Simulation summary

Compound; Space group; experiment; Functional; Remark; Calculated VBM–CBM gap [eV]
rhombohedral perovskite lanthanum aluminium oxide; -; band gap 5.6 eV (perovskite); DFT-HSE06; -; 5.48
lithium rubidium molybdate; Cc; -; DFT-HSE06; -; 6.14
Nd2Ni2Ga; Immm; -; DFT-r2SCAN; 4f levels left out; 0.00
HfTe4; P2_1/m; -; DFT-HSE06; -; 0.67
Cu2ZnSiTe2S2; C2; -; DD-RSH-CAM with spin-orbit coupling; -; 1.74
CuGeAsS; Pmn2_1; -; DD-RSH-CAM with spin-orbit coupling; -; 1.00
tricalcium borate; Pnnm; -; DFT-HSE06; -; 6.20
CuInTeS; I2_12_12_1; -; DFT-HSE06; -; 0.78
Na2MgSi3O8; P21; -; DFT-HSE06; -; 6.22
Na2SrO2; P-3m1; -; DFT-r2SCAN; -; 3.40
NaSrZrSbO6; F-43m; -; DFT-HSE06; -; 5.44
ZrNbO4F; Cc; -; DFT-HSE06; -; 4.77
CaAuIn2; Cmcm; band gap 0 eV (metallic, no gap); DFT-r2SCAN; -; 0.00
Ho2NiSi; P2_1/m; -; DFT-r2SCAN; 4f levels left out; 0.00
CuAl5Te8; P-42m; -; r2SCAN+rVV10; -; 1.15
Na2BaGeO4; I-42m; -; DFT-HSE06; -; 5.30